According to HSE06 hybrid DFT, CaCuP2O7 (P21/c, monoclinic) has a calculated smallest direct band-gap energy E_g,dir of 4.26 eV.

According to r²SCAN0, RbTiO(AsO4) (Pna21) has a calculated smallest direct band-gap energy E_g,dir of 6.07 eV.

At the r2SCAN meta-GGA level, HgCr2S4 (Fd-3m) shows a calculated smallest direct band-gap energy E_g,dir of 0.50 eV. Measurements on it find an optical gap of 1.4 eV (spinel, 298 K).

According to HSE06 with spin-orbit coupling, AsSeI (P21/c, monoclinic) (on the r2SCAN+rVV10 structure) has a calculated smallest direct band-gap energy E_g,dir of 2.05 eV.

At the r²SCAN0 level, chalcopyrite silver aluminum telluride shows a calculated smallest direct band-gap energy E_g,dir of 3.10 eV. Experimentally, it has a band gap of 2.27 eV (300 K, room-temperature measurement quoted from Tell et al.).

According to an optimally tuned hybrid with spin-orbit coupling, Zn2PN3 (Cmc21) (on the r2SCAN structure) has a calculated smallest direct band-gap energy E_g,dir of 5.47 eV.

According to QSGW, Hg3AsS4Br (P63mc, hexagonal) (on the r2SCAN structure) has a calculated smallest direct band-gap energy E_g,dir of 3.31 eV.

At the PBEsol-1/2 level, Tl4PbTe3 (I4/mcm, tetragonal) (on the r2SCAN+rVV10 structure) shows a calculated smallest direct band-gap energy E_g,dir of 1.32 eV. When Tl4PbTe3 (I4/mcm) is measured, the band gap is 0.19 eV (tetragonal, single crystal, ellipsometry / UV-vis diffuse reflectance).